tetragonal SnCo2Fe in P4/mmm, no. 123
functional: PBEsol+SOC
net moment: 1.3 μB/atom
experimental value: SnCo2Fe (Fm-3m): saturation moment per atom 1.295 μB (film, 5 K, magnetometry)

Mn2AlPt in P4/mmm
functional: AM05
remark: not the ground state
net moment: 1.3 μB/atom

rhombohedral TiFeBiSrO6 in R3, no. 146
functional: MS2
remark: not the ground state
net moment: 0.1 μB/atom

monoclinic CrSeSO8 in Cm, no. 8
functional: r²SCAN+D3(BJ)
net moment: 0.2 μB/atom

tetragonal Pd3Pt2Fe3 in P-4m2, no. 115
functional: r²SCAN
net moment: 1.4 μB/atom

tetragonal Ni12PdFe3 in P4/mmm, no. 123, under +4.5% shear between [001] and [110]
functional: GGA-PBEsol
net moment: 1.0 μB/atom

Bi2RuAlO6 in R-3
functional: HSEsol
net moment: 0.1 μB/atom

fluorite-type americium dioxide, (001) in-plane biaxial strain of +0.75%
functional: GGA-PBEsol
net moment: 1.7 μB/atom

trigonal PdCo2Pt in P3m1, no. 156
functional: r²SCAN
net moment: 1.1 μB/atom

Ni3Co3Ga2 in Pmmm, +3.6% biaxial strain in the (001) plane
functional: optB88-vdW
net moment: 0.6 μB/atom

rhombohedral RuSn2ZrBa4O12 in R-3m, no. 166
functional: HSE
net moment: 0.1 μB/atom

tetragonal BiUTe in P4/nmm, no. 129, (001)-plane biaxial strain: +3%, cell clamped out of plane
functional: HSE
net moment: 0.9 μB/atom
experimental value: unstrained BiUTe (P4/nmm): saturation moment per atom 0.7333 μB (single crystal, along c, 2 K, VSM magnetisation against field)